First-principles data

According to PBEsol, U$_{4}$Ir$_{4}$TlIn (space group P4/m) ((001) biaxial strain, ε = +2.25%) has a mean atomic volume of 20 Å³ per atom. At the HSE06 level, In3GeBi (space group P21/m) (remark: doubtful) shows a DOS near E$_{F}$ (about ±0.2 eV) of 0.400 states/eV per atom. According to PET-OMAD-S+D3(BJ) (machine-learned potential), Ga7AlAs2Sb6 (space group Pm) (+2.4% biaxial strain in the (001) plane) has a mean atomic volume of 27 Å³ per atom. At the rev-vdW-DF2 level, BSe (space group Fm-3m) shows a mean atomic volume of 13 Å³ per atom. At the vdW-DF3-opt1 level, alpha-NbO2 (space group I41/a) (+0.5% biaxial strain in the (001) plane) shows a mean atomic volume of 12 Å³ per atom. In the lab, unstrained NbO2 (I41/a) shows a volume of 11.72 Å³/atom (diffraction). At the r²SCAN level, Na6FeS4 (space group P63mc) shows a ΔH$_{f}$ of -1.1 eV per atom. According to r²SCAN, Ba$_{2}$GeTe$_{3}$ (space group P$\bar{3}$m1) has an isotropic shear modulus μ (Hill approximation) of 20.22 GPa, a VRH-averaged elastic modulus E of 51.44 GPa, a C$_{11}$ of 60.95 GPa, a C$_{12}$ of 18.52 GPa and a C$_{13}$ of 30.35 GPa. At the mBEEF level, Sb8SeS5 (space group C2/m) (remark: doubtful: it includes the strain energy of another functional's geometry) shows a ΔH$_{f}$ of -0.1 eV per atom. At the LDA level, Cs$_{2}$SnF$_{6}$ (cesium hexafluorostannate) (space group Fm$\bar{3}$m) (remark: without LO-TO splitting) shows a highest phonon wavenumber at q = 0 (without LO–TO splitting) of 553 cm⁻¹. At the WC level, delta′-dititanium nitride (space group I4$_{1}$/amd) (-1.2% uniaxial deformation along [001]) shows a mean atomic volume of 12 Å³ per atom. In the lab, unstrained Ti2N (I41/amd) shows a volume of 12.58 Å³/atom (diffraction). According to r2SCAN+D3(BJ), VOBr2 (space group Immm) (no spin) has a mean atomic volume of 20 Å³ per atom. According to PET-OMat-S (machine-learned potential), Zr$_{2}$FeAu (space group Pmc2$_{1}$) has an isotropic shear modulus μ (Hill approximation) of 39.32 GPa, a VRH-averaged elastic modulus E of 106.5 GPa, an isotropic Poisson ratio (VRH) of 0.354, a longitudinal sound speed in the polycrystalline material of 4.239 km/s, a speed of sound (shear waves, polycrystal) of 2.013 km/s and an elastic Debye temperature θ$_{D}$ of 254.4 K. At the HLE17 level, KAlSe$_{2}$ (space group I4/mcm) ((001) biaxial strain, ε = +2.4%) shows a hole eff. mass (directional harmonic avg.) of 1.722 mₑ and a median photon energy hν for optical transitions of 6.979 eV. According to r2SCAN-L, Ga$_{3}$Sb$_{2}$ (space group R$\bar{3}$m) has a DOS near E$_{F}$ (about ±0.2 eV) of 0.456 states/eV per atom. At the HSE06+D3(BJ) level, Ge$_{3}$S$_{2}$Te$_{4}$ (space group P3m1) shows a calculated E$_{gap}$ of 0.0 eV. At the PET-MAD-S 1.6+D3(BJ) (machine-learned potential) level, Cd$_{3}$Hg$_{2}$Zn$_{3}$S$_{8}$ (space group P3m1) shows a C$_{44}$ of 15.45 GPa, an isotropic Poisson ratio (VRH) of 0.371, a longitudinal sound speed in the polycrystalline material of 4.068 km/s, a speed of sound (shear waves, polycrystal) of 1.843 km/s and an elastic Debye temperature θ$_{D}$ of 217.8 K. At the MACE-MPA-0 (machine-learned potential) level, Fe$_{3}$As (space group Pm$\bar{3}$n) shows a compression modulus of 193 GPa. At the HISS level, C6H7NSe3 (space group P21/m) shows a calculated E$_{gap}$ of 2.0 eV. At the HSE06 level, CsLiZrF6 (space group P312) (+3% biaxial strain in the (0001) plane) shows an out-of-plane strain normal to (0001) of -2.427 %. According to rVV10, C12H12N2Te2 (space group P-1) (at 8 GPa) has a conduction-band effective mass of 0.56 mₑ. According to LDA, ordered Hg$_{0.5}$Zn$_{0.5}$Te (space group P3m1) has a ΔH$_{f}$ of -0.2 eV per atom. According to r²SCAN, CaZrTi$_{2}$O$_{7}$ (space group C2) has a ΔH$_{f}$ of -3.5 eV per atom. In experiments on CaZrTi2O7 (zirconolite, C2/c), the formation enthalpy is -3713.8 kJ/mol, or -3.4992 eV/atom (298.15 K, oxide melt solution calorimetry). According to SCAN+rVV10, NiW (space group Pm$\bar{3}$m) has a DOS near E$_{F}$ (about ±0.2 eV) of 1.304 states/eV per atom and a mean carrier speed at the Fermi energy of 3.245 10⁵ m/s. At the rVV10 level, RhNi$_{3}$Al$_{4}$ (space group P4/mmm) (remark: without LO-TO splitting) shows a highest phonon wavenumber at q = 0 (without LO–TO splitting) of 381 cm⁻¹. According to AM05, Ca$_{2}$CrAs$_{3}$ (space group P$\bar{1}$) (remark: doubtful: it includes the strain energy of another functional's geometry) has a ΔH$_{f}$ of -0.7 eV per atom. According to r2SCAN+rVV10, Nb$_{2}$Ru (space group I4/mmm) has a ΔH$_{f}$ of -0.2 eV per atom. According to r²SCAN, Mn$_{3}$FeV$_{2}$Al$_{2}$ (space group Fmmm) (remark: doubtful) has a ΔH$_{f}$ of -0.3 eV per atom. At the HSE06+D3 level, Ta$_{2}$Se$_{5}$ (space group Pmmn) ((001) biaxial strain, ε = -1%) shows an a-axis length of 4.682 angstrom, a lattice parameter b of 14.98 angstrom, a cell length c of 6.552 angstrom, a crystallographic density D$_{x}$ of 5.467 g cm⁻³, a mean NN distance of 2.370 angstrom and a minimum first-shell coordination distance d$_{min}$ of Ta of 2.246 angstrom. At the r²SCAN level, CrB-type niobium monoboride ((001) biaxial strain, ε = +2.25%) shows a calculated E$_{gap}$ of 0.0 eV. In the lab, unstrained NbB (Cmcm) shows a band gap of 0 eV (a metal, no gap). According to MACE-MPA-0 (machine-learned potential), Mg$_{4}$GaPb (space group Imma) has a mean atomic volume of 25 Å³ per atom. At the DD-r2SCANH level, SrWO4 (space group I41/amd) shows a calculated E$_{gap}$ of 7.9 eV. According to PBEsol, Ni$_{6}$AgAuZn$_{4}$ (space group I4/mmm) has a mean atomic volume of 12 Å³ per atom.